formula; symmetry; system; functional; remark; result; expt.
monoclinic rubidium rhodizonate; C2/m, monoclinic; -; r2SCAN+rVV10; -; average volume per atom 13.3 A^3/atom; volume 13.95 Å³/atom (223 K, diffraction)
orthorhombic magnesium orthovanadate; Cmce, orthorhombic; -; r2SCAN+U; -; net spin moment 0.00 Bohr magnetons per atom; -
tetragonal Ti5FeSb2; I4/mcm, tetragonal; -; r2SCAN; -; "width of the hyperbolic energy window 0.00 eV; C* (CIE L*C*h) 4; L* 76.1; a* (redness/greenness) 2; CIELAB yellow-blue coordinate b* 3; lowest plasma energy ħω_p over all polarisations 2.08 eV"; -
ThZr2Co9; R-3m; (01-12) surface; r2SCAN; -; WF 4.09 eV; -
cubic YAg; Pm-3m, cubic; -; r2SCAN with the coupling to phonons; -; linear specific heat coefficient γel (r2SCAN, incl. any SOC correction) 3.53 mJ/(mol K²); -
tetragonal AgIn3Sb2Te2; P-4m2, tetragonal; -; r2SCAN+rVV10; -; average volume per atom 34.1 A^3/atom; -
hexagonal Sc6ZnTe2; P-62m, hexagonal; -; r2SCAN; -; "ρ 4.88 g/cc; energy above the lowest-energy combination of other phases 11 meV/atom; E_coh 4.05 eV/atom; total DOS at the Fermi energy 0.98 per eV per atom"; -
hexagonal NdRh3B2; P6/mmm, hexagonal; -; r2SCAN; 4f moments left out; net spin moment 0.00 Bohr magnetons per atom; -